Computed values

Calculations on a sheet of CoCl2 with WC yield an ionization energy of 6.24 eV. Calculations on W3Mo5N8 (space group #164) (-3% strain along [1-100], no Poisson relaxation) with PBEsol yield a density of states within about 0.4 eV of the Fermi level of 0.362 states/eV per atom, an energy relative to the unstrained cell of 20.45 meV/atom and a uniaxial stress, positive in tension of -22.12 GPa. Calculations on NbWCN (space group Pmm2) with PET-OMat-S (machine-learned potential) yield a volume of 10.9 Å³/atom. Calculations on WRuIrCo (space group Pmmm) with r2SCAN yield a density of states within about 0.2 eV of the Fermi level of 0.443 states/eV per atom and a mean Fermi velocity of 5.166 10⁵ m/s. Calculations on MgCl2 (space group #136) (+1% (001) biaxial strain) with GW (G₀W₀@LDA) yield a computed smallest direct gap of 7.072 eV. In experiments on unstrained MgCl2 (R-3m), the band gap is 9.2 eV. Calculations on a freestanding sheet of GaSe with LDA yield a mean electron effective mass of 0.15 m_e. With r2SCAN, we obtain for soda niter (NaNO3) (-1% strain applied along the [11-20] axis) a mean transverse strain of 0.397 %. With PBE, we obtain for ZrSn2GeO8 (space group #35) a hole mass (harmonic mean over directions) of 1.677 m_e. With PBE+U, we obtain for SrMn2Ge2O8 (space group #1) a largest spin moment on one atom of 3.870 μB. With PBE, we obtain for vacancy-ordered double perovskite Cs2WCl6 a volume of 32.8 Å³/atom. In the lab, Cs2WCl6 (Fm-3m) shows a volume of 29.87 Å³/atom (293 K, diffraction). Calculations on Mg2TiZrO6 (space group #146) with MACE-MPA-0 (machine-learned potential) yield a volume of 11.3 Å³/atom. With MACE-MPA-0 (machine-learned potential), we obtain for Ga5AlAs5Bi (space group P3m1) an elastic constant C44 of 21.68 GPa, a Poisson's ratio (Hill average) of 0.308, a longitudinal speed of sound in a polycrystal of 4.154 km/s, a transverse speed of sound in a polycrystal of 2.189 km/s and an elastic Debye temperature of 249.1 K. With optB88-vdW, we obtain for Co2NiSi6 (space group #164) (under an applied pressure of 2 GPa) a density of states within about 0.2 eV of the Fermi level of 0.231 states/eV per atom. Calculations on MgZn5S3Se3 (space group P3m1) with PET-MAD-S 1.6 (machine-learned potential) yield a shear modulus (Hill average) of 28.65 GPa, a Young's modulus (Hill average) of 74.86 GPa, an elastic constant C11 of 106.0 GPa, an elastic constant C12 of 48.27 GPa, an elastic constant C13 of 38.27 GPa and an elastic constant C33 of 119.5 GPa. Calculations on beta-quartz-type FePO4 with revTPSS (remark: not the ground state) yield a net magnetic moment of 0.83 μB/atom. With rVV10, we obtain for Sn4C3Ge (space group #156) a volume of 19.7 Å³/atom. With r2SCAN+rVV10, we obtain for InGa3Se3S (space group P3m1) (+2% biaxial strain in the (0001) plane) a mean electron effective mass of 0.14 m_e. With PBE, we obtain for Cs3MoF6 (space group Fm-3m) (at 15 GPa) a net magnetic moment of 0.30 μB/atom. Calculations on LaAlGe (space group #109) (-0.75% strain applied along the [110] axis) with RPBE+D3 yield a computed band gap of 0.00 eV. As measured, unstrained LaAlGe (I41md) has a band gap of 0 eV (a metal, no gap). With PBEsol, we obtain for MgCdTe2 (space group R3m) (-0.75% biaxial strain in the (0001) plane) a lattice constant a of 4.544 Å, a lattice constant c of 22.49 Å, a density of 4.855 g/cm³, a mean distance to the nearest neighbour of 2.787 Å, a shortest distance from Te to its first shell of neighbours of 2.778 Å and a longest distance from Te to its first shell of neighbours of 2.809 Å. Calculations on TiMoCSi (space group #160) with PBEsol yield a volume of 12.8 Å³/atom. With PBE, we obtain for RuGe (space group Pm-3m) (remark: without LO-TO splitting) a highest zone-center phonon frequency of 155 cm-1. Calculations on SiGe (space group #44) (-0.5% (010) biaxial strain) with GFN1-xTB (tight binding) (remark: doubtful: the gap is so narrow that the bands may be inverted) yield a hole mass (harmonic mean over directions) of 0.191 m_e. Calculations on Sc2GaAlO6 (space group #146) with PBE (remark: doubtful) yield a mean electron effective mass of 2.13 m_e.